Calculated properties

| Formula | Space group | Functional | Remark | Result | experimental value |
|---|---|---|---|---|---|
| Nb₆FeIr | Pm3̄ | r2SCAN meta-GGA | - | total DOS at the Fermi energy calculated with SOC 0.82 per eV per atom; cohesive energy per atom with spin-orbit coupling (SOC) 6.39 eV per atom | - |
| B2 RhAl | Pm3̄m | r2SCAN meta-GGA | - | Rh 4d electron count per atom (filled states) 8.5; band center ε_4d − E_F of occupied Rh states -3.64 eV; Al 3p electron count per atom (filled states) 2.0; band center ε_3p − E_F of occupied Al states -4.92 eV | - |
| V₃Co₂₀B₆ | Fm3̄m | r2SCAN meta-GGA | - | plasma frequency 2.21 eV; root-mean-square Fermi velocity 1.48 ×10⁵ m/s; ρ·λ 18.8 ×10⁻¹⁶ Ω m²; spin polarization of the current 50 % | - |
| C₆H₁₄CuN₄O₁₂ | P1̄ | r²SCAN+rVV10 | - | total magnetic moment per atom 0.0 μB/atom | - |
| Sc5TiIn6 | Immm | r2SCAN meta-GGA | - | total magnetic moment per atom 0.0 μB/atom | - |
| FeCoGeSi | P2₁ | r2SCAN meta-GGA | - | electric field gradient (EFG) V_zz at iron nuclei -2.09 ×10²¹ V/m²; Fe quadrupolar asymmetry parameter η_Q 0.83; electric field gradient (EFG) V_zz at cobalt nuclei 3.67 ×10²¹ V/m²; Co quadrupolar asymmetry parameter η_Q 0.17; Co NQCC (absolute value) 37.3 MHz; highest ν_NQR(Co) 7.96 MHz | - |
| Ca2AuGa3Al4 | P-4m2 | r2SCAN meta-GGA | metallic, and in good metals electrons carry most of the heat | Pugh ratio (K/G) 1.99; longitudinal wave velocity 4.84 km/s; shear wave velocity 2.65 km/s; average sound speed v_avg 2.96 km/s; Θ_D 325 K; minimum lattice thermal conductivity κ_min 0.77 W/(m·K) | - |
| SrBiGaS₄ | P2₁/m | r²SCAN+rVV10 shifted to the HSE06 gap | - | calculated offset of the absorption onset above the band gap 0.20 eV; direct absorption edge (α = 10 μm⁻¹) 2.93 eV; 589 nm absorption coefficient due to k-conserving transitions 0.00 per μm; limiting efficiency of a 0.5-micrometre-thick solar cell based on the direct absorption spectrum 9.3 % | - |
| KPbCoCl₅ | C2/c | r²SCAN+U+rVV10 | - | calculated smallest direct band-gap energy E_g,dir 3.14 eV; calculated E_g (with SOC) 3.00 eV | - |
| double perovskite Bi₂NiMnO₆ | P2₁/c | r²SCAN+U | - | effective density of states at the valence band edge at 300 K 9.2e+19 cm^-3; energy separation to the next valence band of the same spin 0.00 eV; absolute energy difference between the majority- and minority-spin VBMs 0.14 eV | - |
| M'-type TbTaO₄ | - | GW (G0W0@r²SCAN) | 4f levels left out | calculated smallest direct band-gap energy E_g,dir 6.73 eV; quasiparticle residue at the top of the valence band 0.78; Z_CBM 0.82; calculated E_g (with SOC) 6.24 eV; calculated minimum direct band gap with spin-orbit coupling 6.68 eV | TbTaO4 (C2/c): band gap 4.0 eV (optical transmittance) |
| Zr₂Fe₃Co | R3̄m | r2SCAN meta-GGA | - | formation energy from the elements -0.2 eV per atom | - |
| Cs₆Rb₂Au₂O | C2/m | r2SCAN meta-GGA | - | total DOS at the Fermi energy calculated with SOC 0.52 per eV per atom | - |
| C₁₀H₈N₂OS₂ | P1̄ | r²SCAN+rVV10 shifted to the HSE06 gap | - | n(589 nm) at 22° from the b axis 1.61; n (λ = 589 nm, E at 31° to c) 2.16; real part of the refractive index at 589 nm with the electric field 29° off the a axis 2.30 | - |
| Sc₅Sb₃ | Pnma | r2SCAN meta-GGA | - | Sc 3d electron count per atom (filled states) 1.9; band center ε_3d − E_F of occupied Sc states -1.70 eV; Sb 5s electron count per atom (filled states) 1.6; band center ε_5s − E_F of occupied Sb states -10.08 eV; Sb 5p electron count per atom (filled states) 4.0; band center ε_5p − E_F of occupied Sb states -3.33 eV | - |
| Tm(OH)₂Cl | Pnma | r²SCAN+rVV10 | - | hole DOS effective mass 2.1 m_0; effective density of states at the valence band edge at 300 K 7.7e+19 cm^-3; splitting of the top two valence bands 0.00 eV | - |